DFT-PBEsol run on Th4C3P (space group #221) finished: mean atomic volume = 20.4 Å³ per atom
DFT-PBE run on TaPt2Cu (space group #139) finished: mean atomic volume = 15.1 Å³ per atom
rev-vdW-DF2 run on ZnNH (space group #129) finished: mean atomic volume = 10.4 Å³ per atom
DFT-r2SCAN run on BaAu3 (space group #191) finished: mean atomic volume = 28.2 Å³ per atom
rev-vdW-DF2 run on Sn2(BF4)Cl3 (space group P31m) finished: mean atomic volume = 19.1 Å³ per atom
DFT-r2SCAN run on Li8As2Te (space group #71) finished: mean atomic volume = 16.5 Å³ per atom
DFT-r2SCAN run on Mo2CuAl2B2 (space group #65) finished: mean atomic volume = 11.7 Å³ per atom
DFT-r2SCAN run on InTiS2 (space group #166) finished: mean atomic volume = 21.4 Å³ per atom
r2SCAN+rVV10 run on Hf2Rh (space group #140) finished: mean atomic volume = 19.2 Å³ per atom
r2SCAN+rVV10 run on NdIrPt2Be2 (space group #51) finished: mean atomic volume = 15.0 Å³ per atom
DFT-r2SCAN run on MgGa2Te4 (space group #121) finished: mean atomic volume = 32.4 Å³ per atom
r2SCAN+rVV10 run on Li11Si6As5Te22 (space group #5) finished: mean atomic volume = 26.5 Å³ per atom
r2SCAN+rVV10 run on BiSbIBr (space group #12) finished: mean atomic volume = 37.3 Å³ per atom
DFT-r2SCAN run on MoN (space group P63/mmc) finished: mean atomic volume = 10.0 Å³ per atom [expt.: MoN (P63mc): volume 10.01 Å³/atom (diffraction)]
DFT-r2SCAN run on Ti3Ru4Sb (space group #229) finished: mean atomic volume = 14.8 Å³ per atom
DFT-PBEsol run on Cs3SrCl5 (space group #8) finished: mean atomic volume = 35.5 Å³ per atom
DFT-r2SCAN run on Ni3Be2Si4 (space group I-4m2) finished: mean atomic volume = 12.2 Å³ per atom
rev-vdW-DF2 run on InBi (space group #129) finished: mean atomic volume = 30.4 Å³ per atom [expt.: volume 29.88 Å³/atom (diffraction)]
DFT-r2SCAN run on PbHfF6 (space group #67) finished: mean atomic volume = 13.9 Å³ per atom
DFT-r2SCAN run on ordered BaAlGe0.5Si0.5 (space group #187) finished: mean atomic volume = 28.2 Å³ per atom
DFT-r2SCAN run on TiWMoC3 (space group R3m) finished: mean atomic volume = 10.3 Å³ per atom
DFT-r2SCAN run on Sb5Te4 (space group C2/m), no spin finished: mean atomic volume = 33.1 Å³ per atom
DFT-HSE06 run on Li2IrSi (space group #216) finished: mean atomic volume = 12.0 Å³ per atom
DFT-r2SCAN run on TiNbO2 (space group #166) finished: mean atomic volume = 11.8 Å³ per atom